Calculated properties

According to DFT-PBE, Au1 Sn2 [Fm-3m, cubic] has a mean atomic volume of 26.4 Å³/atom. Experimentally, Au1 Sn2 (Pbca) has a volume of 23.72 Å³/atom (diffraction).

According to PET-OMat-S (machine-learned potential), In1 N3 Sc1 Y1 [P-3m1, trigonal] (P-3m1 atomic arrangement with 33% mixed pairs) has a mean atomic volume of 13.1 Å³/atom.

At the DFT (LDA) level, Sb2 Se3 [Pnma, orthorhombic] (+2% (100) biaxial strain) shows a mean atomic volume of 26.6 Å³/atom. In the lab, unstrained Sb2 Se3 (Pnma) shows a volume of 26.92 Å³/atom (diffraction).

According to DFT-PBEsol, Cu1 Pd3 [Cmmm, orthorhombic] (-1.6% (001) biaxial strain) has a mean atomic volume of 13.7 Å³/atom.

According to DFT-PBEsol, cubic BaZrO3 [Pm-3m] (-0.75% biaxial strain in the (001) plane) has a mean atomic volume of 14.7 Å³/atom. In experiments on unstrained BaZrO3 (Pm-3m), the volume is 14.73 Å³/atom (diffraction).

At the PBE+D3(BJ) level, Ga3 In5 S3 Se5 [Pm, monoclinic] (+2% (001) biaxial strain) shows a mean atomic volume of 27.1 Å³/atom.

According to PET-OMAD-S (machine-learned potential), AuIn [Pm-3m] has a mean atomic volume of 20.1 Å³/atom.

According to DFT-PBEsol, Al3 As2 P1 [P3m1, trigonal] has a mean atomic volume of 22.1 Å³/atom.

At the PET-OMAD-S (machine-learned potential) level, gamma-Ge3N4 (ε_[110] = +2%, uniaxial) shows a mean atomic volume of 10.1 Å³/atom.

At the DFT-PBE level, As2 Ge1 S2 Te2 [Imm2, orthorhombic] shows a mean atomic volume of 25.6 Å³/atom.

At the DFT-PBEsol level, Ge1 O8 Si3 [Cmmm, orthorhombic] (+1.5% (001) biaxial strain) shows a mean atomic volume of 8.4 Å³/atom.

At the DFT-r2SCAN level, C2 Ga1 In1 Mn6 [Fm-3m, cubic] (spin polarisation off) shows a mean atomic volume of 11.1 Å³/atom.

According to DFT-PBEsol, Ag6 In1 Sn1 [P4/mmm, tetragonal] has a mean atomic volume of 18.0 Å³/atom.

At the DFT-r2SCAN level, Ge3 P4 [P63/m, hexagonal] shows a mean atomic volume of 23.6 Å³/atom.

At the SevenNet-0 (machine-learned potential) level, TaNbSe5 [I4mm] shows a mean atomic volume of 40.7 Å³/atom.

At the DFT-PBE level, Hg2 Se1 Te1 [P3m1, trigonal] shows a mean atomic volume of 33.9 Å³/atom.

According to DFT-PBEsol, titanite (CaTiSiO5) [C2/c, monoclinic] (+3% (100) biaxial strain) has a mean atomic volume of 12.1 Å³/atom. In the lab, unstrained CaTiSiO5 (C2/c) shows a volume of 11.49 Å³/atom (diffraction).

According to DFT-PBEsol, Co1 La2 Ni7 Zn2 [P-6m2, hexagonal] has a mean atomic volume of 14.2 Å³/atom.

At the GFN1-xTB (tight binding) level, Mo1 Se4 W1 [P-6m2, hexagonal] (-1% (0001) biaxial strain) (remark: doubtful: it relaxed to a cell whose proportions differ from the given one's by over 8%) shows a mean atomic volume of 19.0 Å³/atom.

At the CHGNet 0.3.0 (machine-learned potential) level, W2MoSi6 [C222] (-1% uniaxial strain along [001]) shows a mean atomic volume of 13.6 Å³/atom.

According to revTPSS, B2 RuAl [Pm-3m, cubic] (+2.4% (001) biaxial strain) has a mean atomic volume of 13.6 Å³/atom. In the lab, unstrained RuAl (Pm-3m) shows a volume of 13.39 Å³/atom (diffraction).

At the DFT (LDA) level, TiCo2Hg [Fm-3m] shows a mean atomic volume of 13.0 Å³/atom.

According to DFT (LDA), Ba2BiTaO6 [I4/m] has a mean atomic volume of 15.1 Å³/atom.

According to DFT-r2SCAN, NbW2C3 [P63/mmc] has a mean atomic volume of 12.4 Å³/atom.

According to r2SCAN+rVV10, Li2 O8 Pd3 Se1 [R-3m, rhombohedral] has a mean atomic volume of 11.3 Å³/atom.

According to DFT-PBEsol, LaAu3SiAl [P2/m] has a mean atomic volume of 19.0 Å³/atom.

At the GFN1-xTB (tight binding) level, Ga7P6As [Imm2] (+2% uniaxial strain along [100]) shows a mean atomic volume of 22.9 Å³/atom.

At the optB88-vdW level, N1 Nb1 [Fm-3m, cubic] shows a mean atomic volume of 10.9 Å³/atom. In experiments on it, the volume is 10.57 Å³/atom (diffraction).

According to DFT-PBE, AuCuPb4Sn4 [C2] has a mean atomic volume of 27.3 Å³/atom.

According to DFT-PBE, Ag1 Ni2 Sn1 [Fm-3m, cubic] has a mean atomic volume of 14.8 Å³/atom.

At the DFT-r2SCAN level, O2 Zr1 [Pca21, orthorhombic] (-2% (001) biaxial strain) shows a mean atomic volume of 11.1 Å³/atom. Experiment gives unstrained O2 Zr1 (Pca21) a volume of 11.28 Å³/atom (diffraction).

According to PET-MAD-S 1.6 (machine-learned potential), Sb [Pm-3m] has a mean atomic volume of 29.3 Å³/atom. When it is measured, the volume is 31.55 Å³/atom (diffraction).